Computed values

Compound; Space group; Case; observed; Theory; Result
tetragonal Br1 P1 Sn1; P4₁; -; -; r2SCAN+rVV10; volume 29.5 Å³/atom
monoclinic Ge1 O4 Ra2; C2/m; -; -; HSE06; theoretical least direct gap 4.98 eV
monoclinic Bi3 Co1; P2₁/c; (011) face; -; r2SCAN+rVV10; work function 3.97 eV
triclinic O14 P2 Ti3 W1; P1; -; -; HSE06; theoretical band gap 3.50 eV
monoclinic Ga2 S1 Se1; C2/c; -; -; HSE06; theoretical band gap 1.89 eV
orthorhombic Cu16 O24 Pd1 Sr7; Pmm2; -; -; r2SCAN+U; magnetic moment 0.00 μB/atom
trigonal Li1 Ru7; P-3m1; -; -; r2SCAN; "density 10.77 g/cm³; energy above competing phases 40 meV/atom; cohesive energy 5.67 eV/atom; states at Fermi level 0.77 per eV per atom"
LiAlO2; I41/amd; -; -; HSE06; theoretical band gap 8.15 eV
rhombohedral Fe1 Mn1 Nb1 Ni1 O6; R3; -; -; r2SCAN+rVV10; "density 5.62 g/cm³; energy above competing phases 32 meV/atom; cohesive energy 5.84 eV/atom"
monoclinic Cl6 Mg1 Zn2; C2/c; (201) face; -; r2SCAN+rVV10; surface energy 0.33 J/m2
monoclinic Al4 As3 Be1 Sb1 Te1; Cm; -; -; r2SCAN; bulk modulus 66 GPa
triclinic As10 O1 Rb22 Zn5; P-1; -; -; r2SCAN+rVV10; bulk modulus 15 GPa
tetragonal Al1 Sb2 Ti4; I4/mcm; -; -; r2SCAN; "density 5.62 g/cm³; energy above competing phases 53 meV/atom; cohesive energy 4.42 eV/atom; states at Fermi level 0.59 per eV per atom"
rhombohedral Hf1 Ni1 O3; R3c; -; -; HSE06; formation energy -2.73 eV/atom
tetragonal Ca10 Fe1 Mo9 O40; I-4; -; -; r2SCAN+U; volume 12.9 Å³/atom
LaUO4; I41/amd; -; -; r2SCAN; volume 13.8 Å³/atom
orthorhombic B1 Ge2 Ni10 Te3; Amm2; -; -; r2SCAN; formation energy -0.17 eV/atom
VO(AsO4); P4/n; -; -; r2SCAN+D4; theoretical band gap 2.47 eV
rhombohedral O22 P6 Pd1 Sb2; R-3; -; -; r2SCAN+rVV10; "density 3.80 g/cm³; energy above competing phases 26 meV/atom; cohesive energy 4.96 eV/atom"
Ti2Nb2Sb2N3; P-3m1; -; -; r2SCAN; magnetic moment 0.00 μB/atom
monoclinic C4 K2 N4 Ni1; P2₁/c; -; -; r2SCANh; magnetic moment 0.00 μB/atom
monoclinic B8 La2 O15; P2/c; -; -; r2SCAN; volume 8.7 Å³/atom
cubic Bi1 N1 Sr3; Pm-3m; -; optical gap = 0.89 eV (at an unstated temperature, by diffuse reflectance, on a powder); DD-r2SCANH with spin-orbit coupling; theoretical band gap 0.83 eV
tetragonal Al1 Hf2 Pt2 Sb1; I-42d; -; -; r2SCAN; formation energy -1.12 eV/atom